First-principles data

formula & symmetry & system & functional & remark & result & experiment \\
\hline
BaAl4S7 & Pmn21 & - & r2SCANh & - & net magnetic moment 0.0 μB per atom & - \\
K4FeCrS4 & I222 & - & DFT-r2SCAN & - & largest atomic moment 3.34 μB; magnetisation 0.00 T; lead of parallel spins over the best other order -427 meV per magnetic atom & - \\
NaOH & P213 & - & r2SCAN+rVV10 & - & volume 10 Å³ per atom & NaOH (P21/m): volume 10.98 Å³/atom (diffraction) \\
Na3Mn4O8 & C2/m & - & DFT-PBE & - & density 4.21 g/cm³; cohesive energy 4.59 eV/atom & - \\
FrKS3 & Cmc21 & - & r2SCAN+rVV10 & - & net magnetic moment 0.0 μB per atom & - \\
EuIr2P & R-3m & - & DFT-r2SCAN & - & net magnetic moment 0.0 μB per atom & - \\
B2O3 & Fdd2 & - & DFT-r2SCAN & - & density 2.15 g/cm³; energy above competing phases 36 meV/atom; cohesive energy 6.69 eV/atom & B2O3 (amorphous, vitreous): density 1.844 g/cm³ (298 K); B2O3 (phase not stated): cohesive energy 3145.7 kJ/mol (298.15 K, enthalpy of atomisation at 298 K) \\
BiCuS2 & R-3m & - & DFT-HSE06 & - & theoretical least direct gap 1.56 eV & BiCuS2 (Pnma): band gap 1.65 eV (approximate value) \\
Pd2ZrGa & Fm-3m & - & DFT-r2SCAN & - & formation energy -0.7 eV per atom & - \\
Bi2Te3 & P-3m1 & - & r2SCAN+rVV10 & - & density 7.46 g/cm³; energy above competing phases -59 meV/atom; cohesive energy 2.79 eV/atom & Bi2Te3 (R-3m): density 7.73 g/cm³ (298 K), cohesive energy 2.34 eV per atom (heats of formation) \\
BaCu4S3 & Cmcm & - & DFT-r2SCAN & - & density 5.64 g/cm³; energy above competing phases 9 meV/atom; cohesive energy 4.10 eV/atom & - \\
NiVCl6 & P312 & - & r2SCAN+U & - & net magnetic moment 0.0 μB per atom & - \\
spinel Co2TiO4 & Fd-3m & - & r2SCAN+U & - & largest atomic moment 2.61 μB; magnetisation 0.93 T; lead of parallel spins over the best other order 2 meV per magnetic atom & Co2TiO4 (alloy, Fd-3m): ordered moment 2.11 μB (for Co, 1.6 K, neutron powder diffraction) \\
LuSI & Pmmn & - & DFT-PBE & - & net magnetic moment 0.0 μB per atom & - \\
Ti3Fe3C & P4/mmm & - & DFT-r2SCAN & - & formation energy -0.3 eV per atom & - \\
Rb4CrS4 & P-421c & - & DFT-PBE & - & theoretical band gap 0.8 eV & - \\
K3V5O14 & P31m & - & r2SCAN+U & - & formation energy -2.4 eV per atom & - \\
Yb-123 (Ba2YbCu3O7) & - & - & DFT-r2SCAN & the magnetic order is undecided & net magnetic moment 0.1 μB per atom & - \\
Na2Ti3O7 & P21/m & - & r2SCAN+rVV10 & - & shear modulus 47 GPa; Young's modulus 124 GPa & - \\
BaTiN2 & P4/nmm & - & DFT-HSE06 & - & net magnetic moment 0.0 μB per atom & - \\
layered Li2MnO3 & C2/m & - & r2SCAN+U & - & volume 8 Å³ per atom & volume 8.24 Å³/atom (diffraction) \\
PtTe & R-3m & - & r2SCAN+D4 & - & density 11.63 g/cm³; energy above competing phases -6 meV/atom; states at Fermi level 0.44 per eV per atom & - \\
NaCuNiF6 & P21 & - & r2SCAN+U & - & density 4.06 g/cm³ & - \\
Li2NiFe3F12 & P2 & transition: Curie & r2SCAN+U fit to orders, Monte Carlo & - & Curie temperature by the fit to orders 80 K & - \\
Ga3Te2Se & C2/m & - & DFT-r2SCAN & - & density 4.90 g/cm³; energy above competing phases 18 meV/atom & - \\
CaLaAg2 & Fm-3m & - & DFT-r2SCAN & - & formation energy -0.3 eV per atom & - \\
AcAsTe & Pnma & - & DFT-PBE & - & density 7.55 g/cm³; energy above competing phases -31 meV/atom; cohesive energy 4.29 eV/atom & - \\
Cs2NbSbO6 & C2/m & - & DFT-r2SCAN & - & bulk modulus 68 GPa & - \\
IrGe & C2/m & no spin & DFT-r2SCAN & - & volume 16 Å³ per atom & IrGe (Pnma): volume 15.37 Å³/atom (diffraction) \\
CaB2S4 & I-4 & - & r2SCAN+rVV10 & - & net magnetic moment 0.0 μB per atom & - \\
SrBiO2Cl & I41/amd & - & DFT-r2SCAN & - & formation energy -2.2 eV per atom & - \\
VSb2 & Pnnm & - & DFT-r2SCAN & the magnetic order is undecided & largest atomic moment 2.36 μB; magnetisation 0.44 T; size of the spin polarisation at Fermi level 76 %; lead of parallel spins over the best other order 1 meV per magnetic atom & - \\